First-principles data

| formula | symmetry | case | theory | remark | result | expt. |
|---|---|---|---|---|---|---|
| Sn2SSe3 | No. 164 | -1.5% biaxial strain in the (0001) plane | PBE+D3(BJ) | - | lattice constant a 3.741 Å; lattice constant c 24.17 Å; density 5.739 g/cm³; mean distance to the nearest neighbour 2.671 Å; shortest distance from S to its first shell of neighbours 2.609 Å; longest distance from S to its first shell of neighbours 2.609 Å | - |
| H4AsF | No. 186 | - | DFT-PBE | doubtful | lattice constant a 6.202 Å; lattice constant c 9.940 Å | - |
| NaMn4Co3O12 | Im-3 | - | PBE+U | - | lattice constant a 7.359 Å | - |
| CuZrWO6 | No. 102 | - | DFT-PBEsol | - | lattice constant a 4.769 Å; lattice constant c 9.108 Å; density 6.967 g/cm³; mean distance to the nearest neighbour 1.949 Å; shortest distance from O to its first shell of neighbours 1.888 Å; longest distance from O to its first shell of neighbours 2.108 Å | - |
| Ti3MoCo2 | No. 42 | +2% uniaxial strain along [100] | DFT-PBE | - | lattice constant a 5.051 Å; lattice constant b 8.542 Å; lattice constant c 8.066 Å; density 6.822 g/cm³; mean distance to the nearest neighbour 2.517 Å; shortest distance from Mo to its first shell of neighbours 2.575 Å | - |
| Ti2PbC | No. 194 | -0.75% biaxial strain in the (0001) plane | DFT-PBEsol | - | lattice constant a 3.162 Å; lattice constant c 13.88 Å; density 8.706 g/cm³; mean distance to the nearest neighbour 2.344 Å; shortest distance from Pb to its first shell of neighbours 3.002 Å; longest distance from Pb to its first shell of neighbours 3.162 Å | unstrained Ti2PbC (P63/mmc): a = 3.2 Å (powder), density = 8.55 g/cm³ (theoretical density from lattice parameters) |
| tetrataenite (NiFe) | - | - | DFT-PBEsol | - | lattice constant a 2.474 Å; lattice constant c 3.522 Å; density 8.822 g/cm³; mean distance to the nearest neighbour 2.474 Å | a = 2.533, c = 3.582 Å (tetrataenite, tetraauricupride type, primitive tetragonal cell, Z=1); NiFe (tetrataenite, P4/mmm): density = 8.275 g/cm³ (calculated from cell) |
| Mo3ReS6Se2 | P3m1 | +3% biaxial strain in the (0001) plane | PBE+D3(BJ) | - | lattice constant a 3.255 Å; lattice constant c 24.06 Å; density 6.200 g/cm³; mean distance to the nearest neighbour 2.433 Å; shortest distance from S to its first shell of neighbours 2.374 Å; longest distance from S to its first shell of neighbours 2.424 Å | - |
| Pb2SnNb3O9 | No. 164 | +0.8% biaxial strain in the (0001) plane | DFT-r2SCAN | - | lattice constant a 5.794 Å; lattice constant c 6.893 Å; density 7.921 g/cm³; mean distance to the nearest neighbour 2.189 Å; shortest distance from Sn to its first shell of neighbours 2.840 Å; longest distance from Sn to its first shell of neighbours 2.897 Å | - |
| W2Mo2Ge3Si5 | No. 6 | +2% uniaxial strain along [010] | DFT-PBEsol | - | lattice constant a 4.579 Å; lattice constant b 4.676 Å; lattice constant c 7.924 Å; density 8.984 g/cm³; mean distance to the nearest neighbour 2.597 Å; shortest distance from W to its first shell of neighbours 2.591 Å | - |
| Ga2SeS | No. 156 | -4.5% biaxial strain in the (0001) plane | PBE+D3(BJ) | - | lattice constant a 3.527 Å; lattice constant c 32.12 Å; density 4.808 g/cm³; mean distance to the nearest neighbour 2.377 Å; shortest distance from S to its first shell of neighbours 2.333 Å; longest distance from S to its first shell of neighbours 2.336 Å | - |
| InNbCSn | P3m1 | at 0.5 GPa | DFT-PBE | - | lattice constant a 3.438 Å; lattice constant c 8.024 Å; density 6.843 g/cm³; mean distance to the nearest neighbour 2.219 Å | - |
| SrZnOsO4 | No. 107 | at 3 GPa | DFT-PBEsol | - | lattice constant a 3.762 Å; lattice constant c 12.42 Å; density 7.695 g/cm³; mean distance to the nearest neighbour 1.969 Å; shortest distance from O to its first shell of neighbours 1.882 Å; longest distance from O to its first shell of neighbours 2.139 Å | - |
| P4SeS5 | No. 8 | at 2 GPa | PBE+D3(BJ) | - | lattice constant a 12.28 Å; lattice constant b 3.401 Å; lattice constant c 8.553 Å; density 3.383 g/cm³; mean distance to the nearest neighbour 2.241 Å; shortest distance from Se to its first shell of neighbours 2.422 Å | - |
| rock-salt hafnium(III) nitride | - | at 2 GPa | DFT-PBEsol | - | lattice constant a 4.487 Å; density 14.15 g/cm³; mean distance to the nearest neighbour 2.243 Å; shortest distance from Hf to its first shell of neighbours 2.243 Å; longest distance from Hf to its first shell of neighbours 2.243 Å; change in volume -0.676 % | HfN (NaCl type, Fm-3m) at ambient pressure: density = 13.8 g/cm³ (X-ray density); HfN (rock-salt, Fm-3m) at ambient pressure: a = 4.525 Å |
| Zn4TeSSe2 | P3m1 | -1% biaxial strain in the (0001) plane | DFT-r2SCAN | - | lattice constant a 3.996 Å; lattice constant c 39.96 Å; density 5.221 g/cm³; mean distance to the nearest neighbour 2.427 Å; shortest distance from Te to its first shell of neighbours 2.551 Å; longest distance from Te to its first shell of neighbours 2.636 Å | - |
| TiVO4 | No. 8 | - | DFT-PBE | - | lattice constant a 12.14 Å; lattice constant b 3.753 Å; lattice constant c 6.538 Å; density 3.790 g/cm³; mean distance to the nearest neighbour 1.834 Å; β of the conventional cell 106.6 ° | - |
| 2H-tantalum disulphide | - | - | PBE+D3(BJ) | - | lattice constant a 3.301 Å; lattice constant c 11.71 Å; density 7.368 g/cm³; mean distance to the nearest neighbour 2.468 Å | a = 3.315, c = 12.1 Å (2s), density = 6.86 g/cm³ (hexagonal) |
| orthorhombic zinc(II) chloride | - | -2.4% uniaxial strain along [010] | DFT-PBEsol | - | lattice constant a 6.427 Å; lattice constant b 7.625 Å; lattice constant c 6.118 Å; density 3.019 g/cm³; mean distance to the nearest neighbour 2.264 Å; shortest distance from Zn to its first shell of neighbours 2.263 Å | ZnCl2 (Pna21): a = 6.443, b = 7.693, c = 6.125 Å (X-ray diffraction, on the paper's own axes); unstrained ZnCl2 (δ, Pna21): density = 2.98 g/cm³ (calculated from lattice parameters) |
| BaNiOSe | No. 63 | -0.5% uniaxial strain along [100] | DFT-PBE | - | lattice constant a 4.084 Å; lattice constant b 12.87 Å; lattice constant c 6.231 Å; density 5.900 g/cm³; mean distance to the nearest neighbour 2.283 Å; shortest distance from Se to its first shell of neighbours 2.346 Å | - |
| θ-Al2Cu | - | at 3 GPa | DFT-PBEsol | - | lattice constant a 5.945 Å; lattice constant c 4.790 Å; density 4.611 g/cm³; mean distance to the nearest neighbour 2.490 Å; shortest distance from Cu to its first shell of neighbours 2.395 Å; longest distance from Cu to its first shell of neighbours 2.537 Å | Al2Cu (θ, I4/mcm) at ambient pressure: density = 4.36 g/cm³; Al2Cu (khatyrkite, I4/mcm) at ambient pressure: a = 6.07, c = 4.89 Å (X-ray diffraction) |
| VMn4Si2 | No. 102 | - | DFT-PBE | - | lattice constant a 6.543 Å; lattice constant c 3.926 Å | - |
| TaNbO5 | No. 1 | P1 order with 33% unlike pairs | DFT-PBE | - | lattice constant a 5.530 Å; lattice constant b 6.784 Å; lattice constant c 8.670 Å | - |
| V2Mo4FeNi6 | R-3m | - | DFT-PBE | - | lattice constant a 4.725 Å; lattice constant c 25.50 Å | - |
| VTe2 | - | sheet | DFT-PBE | doubtful | lattice constant a 3.596 Å | - |
| manganous sulfide (MnS) | No. 166 | - | DFT-PBEsol | - | lattice constant a 3.579 Å; lattice constant c 8.652 Å; density 4.515 g/cm³; mean distance to the nearest neighbour 2.520 Å; shortest distance from Mn to its first shell of neighbours 2.520 Å; longest distance from Mn to its first shell of neighbours 2.520 Å | MnS (Fm-3m): density = 3990 kg/m³ (298 K) |
| HfPtSe4 | No. 12 | - | PBE+D3(BJ) | - | lattice constant a 13.19 Å; lattice constant b 3.714 Å; lattice constant c 6.130 Å; density 8.398 g/cm³; mean distance to the nearest neighbour 2.576 Å; β of the conventional cell 114.7 ° | - |
| Nb3VCN3 | No. 25 | -1% uniaxial strain along [010] | DFT-PBE | - | lattice constant a 3.092 Å; lattice constant b 4.331 Å; lattice constant c 6.225 Å; density 7.644 g/cm³; mean distance to the nearest neighbour 2.128 Å; shortest distance from Nb to its first shell of neighbours 2.151 Å | - |
| Rb2AgMnF6 | No. 225 | - | PBE+U | - | lattice constant a 8.749 Å | - |
| Fe2PtPdNi4 | No. 38 | - | DFT-PBEsol | - | lattice constant a 3.611 Å; lattice constant b 7.223 Å; lattice constant c 7.295 Å; density 11.31 g/cm³; mean distance to the nearest neighbour 2.480 Å; shortest distance from Fe to its first shell of neighbours 2.458 Å | - |
| CaMg2Sb2 | No. 164 | - | DFT-PBE | - | lattice constant a 4.689 Å; lattice constant c 7.583 Å; density 3.821 g/cm³; mean distance to the nearest neighbour 2.951 Å; shortest distance from Sb to its first shell of neighbours 2.869 Å; longest distance from Sb to its first shell of neighbours 3.279 Å | a = 4.649, c = 7.561 Å (polycrystal, powder X-ray diffraction), density = 3.95 g/cm³ (Al2CaSi2 type, direct density measurement) |
| TaW2 | No. 69 | - | DFT-PBEsol | - | lattice constant a 3.181 Å; lattice constant b 4.540 Å; lattice constant c 13.50 Å; density 18.70 g/cm³; mean distance to the nearest neighbour 2.727 Å; shortest distance from W to its first shell of neighbours 2.704 Å | - |